Computed values

Calculations on Y$_5$Sb$_4$S in C2/m, #12 with r2SCAN yield a volume of 28.1 Å³ per atom.
With HSE06, we obtain for RbLaTa$_2$O$_7$ (rubidium lanthanum tantalate) in P4/mmm, #123 a volume of 15.4 Å³ per atom.
With r2SCAN, we obtain for HfRuGe in P$\bar{6}$2m, #189 a volume of 16.2 Å³ per atom.
With r2SCAN, we obtain for MnAuSn in F-43m a volume of 21.3 Å³ per atom.
With r2SCAN+rVV10, we obtain for AgMgGaTe$_3$ in C222, #21 a volume of 31.2 Å³ per atom.
With r2SCAN, we obtain for TiNbSbO$_6$ in P$\bar{1}$, #2 a volume of 12.3 Å³ per atom.
With r2SCAN, we obtain for Y$_7$Al$_{24}$NbO$_{48}$ in P1, #1 a volume of 10.6 Å³ per atom.
Calculations on Pt7Ag in Fm-3m with r2SCAN yield a volume of 15.4 Å³ per atom.
With HSE06, we obtain for Lu8Bi7TeO32 in C2 a volume of 12.5 Å³ per atom.
Calculations on K$_3$Sb$_2$Cl$_9$ in Pnma, #62 with r2SCAN+rVV10 yield a volume of 30.2 Å³ per atom.
Calculations on Ti$_5$Si$_3$B in P6$_3$/mcm, #193 with r2SCAN yield a volume of 13.9 Å³ per atom.
Calculations on defect chalcopyrite CdGa2Te4 in I-4 with r2SCAN+rVV10 yield a volume of 32.1 Å³ per atom. Experiment gives it a volume of 31.32 Å³/atom (diffraction).
With r2SCANh, we obtain for Ca$_8$Ti$_8$Te$_7$SeO$_{48}$ in P312, #149 a volume of 12.6 Å³ per atom.
Calculations on WPd7 in I4/mmm with PBEsol yield a volume of 14.6 Å³ per atom.
With HSE06, we obtain for Sr2Ti3O8 in C2/m a volume of 13.2 Å³ per atom.
With r2SCAN+rVV10, we obtain for BeGeSb$_2$ in I$\bar{4}$2d, #122 a volume of 25.1 Å³ per atom.
Calculations on ZnBe2S3 in Fdd2 with r2SCAN yield a volume of 16.1 Å³ per atom.
With r2SCAN, we obtain for RbHf$_2$(AsO$_4$)$_3$ in R$\bar{3}$c, #167 a volume of 16.2 Å³ per atom.
With r2SCAN, we obtain for Cu$_2$Au$_6$Ga in P4$_2$/mnm, #136 a volume of 15.9 Å³ per atom.
Calculations on CaPdF$_4$ in I4/mcm, #140 with r2SCAN yield a volume of 13.2 Å³ per atom.
With r2SCAN+U, we obtain for CeMoF$_6$ in P312, #149 a volume of 16.6 Å³ per atom.
Calculations on MgZn$_2$Se$_3$ in Imm2, #44 with r2SCAN+rVV10 yield a volume of 23.6 Å³ per atom.
Calculations on Th$_2$Tl in I4/mcm, #140 with PBEsol yield a volume of 29.9 Å³ per atom.
Calculations on S$_2$I$_2$O$_{11}$ (iodyl disulfate) in P2$_1$/c, #14 with r2SCAN+rVV10 yield a volume of 13.6 Å³ per atom.
With r2SCAN, we obtain for ordered Zr$_{0.875}$Ti$_{0.125}$Pd$_2$Ga in Fm$\bar{3}$m, #225 a volume of 16.3 Å³ per atom.
With r2SCAN, we obtain for Zr$_2$AlC MAX phase a volume of 17.4 Å³ per atom.
Calculations on Zr$_3$Zn$_5$ in Cmcm, #63 with r2SCAN+rVV10 yield a volume of 17.2 Å³ per atom.
With HSE06, we obtain for Na$_2$SiTeO$_6$ in R3, #146 a volume of 11.4 Å³ per atom.
With r2SCAN, we obtain for Ga$_5$Ge in Cmmm, #65 a volume of 18.1 Å³ per atom.
Calculations on Sc16PtCu32Ga15 in Im-3m with r2SCAN yield a volume of 14.4 Å³ per atom.
With r2SCAN, we obtain for CuTi6N4 in Cmcm a volume of 11.1 Å³ per atom.
Calculations on GeSiTe$_3$ in P$\bar{3}$1m, #162 with r2SCAN yield a volume of 30.3 Å³ per atom.